First-principles data

1. rhombohedral ZrCl (zirconium monochloride) (space group R3̄m): PBEsol (remark: without dispersion, so weakly bound layers or chains may lie too far apart; the lattice has imaginary phonons at 295 K in one or more functionals) lattice parameter a (hexagonal setting) 3.393 Å, c (hexagonal axes) 28.161 Å
2. wurtzite Al0.75Sc0.25N with Zn on 4.17% of the cation sites and O on 4.17% of the anion sites, stress-free, one quasi-random Al34Sc12Zn2N46O2 cell: r2SCAN+rVV10 (remark: not checked against measurements) cell parameter a 3.221 Å, c 5.018 Å
3. rock salt-type AlN:Er (8.33% of cations), fully relaxed, single Al₄₄Er₄N₄₈ SQS: PBEsol (remark: not checked against measurements) cell parameter a 4.135 Å
4. NaCl-type Al₀.₇₅Sc₀.₂₅N with O substituting 6.25% of the anions, charge-balanced by vacancies on 2.08% of the cation sites, fully relaxed, single Al₃₅Sc₁₂N₄₅O₃ SQS: LDA (remark: not checked against measurements) cell parameter a 4.133 Å
5. hexagonal HfRuGe (space group P6̄2m): r2SCAN unit-cell edge length a 6.711 Å, lattice constant c 3.735 Å; vs observed: a = 6.715, c = 3.726 Å
6. 180° domain boundary on (112̄0) in wurtzite Al₀.₆₆₇Sc₀.₁₆₇Ga₀.₁₆₇N, inversion domain boundary of armchair type, one random atomic arrangement on 240 sites, no configurational averaging: r2SCAN+rVV10 a (single domain) 3.188 Å, c-axis lattice constant of the single-domain state 5.051 Å
7. 180° domain boundary on (101̄0) in wurtzite Al₀.₆₆₇Zn₀.₁₆₇Hf₀.₁₆₇N, inversion boundary IDB* with zigzag structure, one sample of random alloy disorder on 216 sites: r2SCAN+rVV10 a (single domain) 3.221 Å, c-axis lattice constant of the single-domain state 5.020 Å
8. anatase TiO₂ supercell of 8 formula units with 4 Ti replaced by In and 2 O vacancies, minimum-energy configuration among those examined, no residual stress, sp. gr. C2/m, anatase parent-cell axes (a ≤ b): LDA (remark: not checked against measurements; the anatase cell is partly reconstructed) lattice parameter along the a axis 3.571 Å, b-axis length 3.971 Å, lattice constant c 10.623 Å, cell volume divided by the number of formula units 36.51 Å^3, maximum deviation from 90° of the angles between lattice vectors 13.6 deg
9. GaN (wurtzite), Mg content 16.7% and Zr content 16.7% of cation sites, fully relaxed, single Ga₃₂Mg₈Zr₈N₄₈ SQS: LDA (remark: not checked against measurements) cell parameter a 3.260 Å, c 5.166 Å
10. sphalerite-type Al₀.₆₇Sc₀.₃₃N with B occupying 8.33% of the cation sublattice, fully relaxed, single Al₂₈Sc₁₆B₄N₄₈ SQS: r2SCAN+rVV10 (remark: not checked against measurements) cell parameter a 4.491 Å
11. wurtzite AlN with Zn on 16.7% of the cation sites and Si on 16.7% of the cation sites, (0001) film at -1% biaxial strain, one quasi-random Al32Zn8Si8N48 cell: r2SCAN+rVV10 (remark: not checked against measurements) cell parameter a 3.067 Å, c 5.025 Å
12. planar-constrained hexagonal h-AlN with 8.33% of the cations replaced by Gd, epitaxially strained to the (0001) plane of the wurtzite phase at -2% biaxial strain, single Al₄₄Gd₄N₄₈ SQS: r2SCAN+rVV10 (remark: not checked against measurements) cell parameter a 3.105 Å, c 4.740 Å